Calculated properties

crystal  space group  case  functional  remark  result  measured
Fr2TeS2  #36  -  HSE06  -  lattice constant a 8.056 Å; lattice constant b 11.65 Å; lattice constant c 8.489 Å; density 5.315 g/cm³; mean distance to the nearest neighbour 2.897 Å; shortest distance between two atoms 2.390 Å  -
intermetallic Ca4CuGa  #97  neutral O interstitial (O_i), pure-element reservoirs, 24-atom supercell  r2SCAN  -  formation energy -5.40 eV  -
intermetallic Y6GaBi2  #189  -  HSE06  -  density of states within about 0.4 eV of the Fermi level 0.996 states/eV per atom  -
Ga2In2Ca4P3N  #107  -  PBEsol  -  theoretical band gap 0.00 eV  -
Ti3Ru  Immm  (100) surface, 9.2 Å film  r2SCAN+SOC  -  density of states within about 0.2 eV of the Fermi level 1.251 states/eV per atom  -
manganese  #194  (0001)-oriented surface, 15.9 Å thick film  r2SCAN  -  density of states within about 0.2 eV of the Fermi level 1.116 states/eV per atom  -
scheelite scandium vanadate  -  Ni-on-Sc substitution (Ni_Sc), 1 out of 10  HSE06  doubtful: the run may have ended in a false, metastable or unconverged electronic or spin state  theoretical widest gap near the Fermi level 2.650 eV; theoretical gap between filled and empty levels 0.608 eV; net spin moment of the cell 1 μB; largest spin moment on one atom 1.420 μB  undoped ScVO4 (I41/amd): optical gap 3.49 eV (77 K, lowest band of the luminescence excitation spectrum)
intermetallic BaMg2Bi2  #139  (101)-oriented surface, 8.8 Å thick film  AM05  -  ionization potential 3.98 eV  -
intermetallic Co9AgCu2  #12  Au-on-Cu substitution (AuCu), 1 out of 8  r2SCAN  -  substitution energy 0.34 eV  -
barium lanthanum oxide Ba2LaO3  #71  -  r2SCAN  -  formation energy -2.92 eV per atom  -
Al2BaS2Se2  #66  P-on-S substitution (PS), 1 out of 8  SevenNet-0 (machine-learned potential)  -  substitution energy 2.05 eV  -
barium bismuth selenide Ba2Bi2Se5  #164  neutral Bi antisite on the Se site (BiSe) (next to 6 Ba), simulation box of 36 atoms  r2SCAN  -  net spin moment of the cell 0.908 μB  -
cobalt palladium silicide CoPdSi  #129  (100)-oriented surface, 3.5 Å thick film  PBEsol  -  net magnetic moment 0.34 μB per atom  -
β-KP2SbSe6  P21  -  HSE06  -  lattice constant a 6.975 Å; lattice constant b 8.268 Å; lattice constant c 10.28 Å  -
Ga3In2As2Sb3  #44  (100)-oriented surface, 8.6 Å thick film  rev-vdW-DF2  -  theoretical band gap 0.35 eV  -
intermetallic Pt3Ag  #166  -  r2SCAN+SOC  -  density of states within about 0.2 eV of the Fermi level 1.038 states/eV per atom; mean Fermi velocity 3.910 10⁵ m/s  -